Computed values

formula & space group & system & theory & result & experiment \\
\hline
Ca$_{2}$PbI$_{6}$ & R$\bar{3}$m, #166 & - & HSE06 & computed electronic band gap 3.30 eV & - \\
Na2Se2O7 & P-1 & - & G0W0@r2SCAN & computed smallest vertical QP gap minus fundamental QP gap (G₀W₀ without e–h interaction) 0.13 eV & - \\
ordered Hg$_{0.25}$Zn$_{0.75}$Se & P$\bar{4}$3m, #215 & - & LDA & atomic volume 23.0 Å³ per atom & - \\
Pd$_{4}$Au$_{3}$Al & C2/m, #12 & - & r2SCAN & formation enthalpy -0.34 eV per atom & - \\
ordered MgTe$_{0.8}$Se$_{0.2}$ & P3m1, #156 & - & DD-RSH-CAM & bandgap calculated with the DD-RSH-CAM functional 3.39 eV & - \\
SrNiZn & C2/m, #12 & - & r2SCAN & net spin moment 0.00 μ_B/atom & - \\
Cd$_{2}$GaPN$_{4}$ & I$\bar{4}$, #82 & - & HSE06 & computed electronic band gap 2.41 eV & - \\
AgCu$_{2}$TaS$_{4}$(100) surface & P$\bar{4}$2m, #111 & - & r2SCAN & surface formation energy 0.46 J/m2 & - \\
Pd$_{3}$Cu$_{3}$Ga$_{2}$ & Pmmm, #47 & - & r2SCAN & net spin moment 0.00 μ_B/atom & - \\
Sr$_{3}$GaN$_{3}$ & P6$_{3}$/m, #176 & - & HSEsol & atomic volume 18.6 Å³ per atom & volume = 19.25 Å³/atom (235 K, diffraction) \\
TaCo3Ga2 & P-3m1 & - & r2SCAN & formation enthalpy -0.27 eV per atom & - \\
Lu2CoAl4Si2 & I4/mmm & (001) surface, no spin & r2SCAN & surface formation energy 1.19 J/m2 & - \\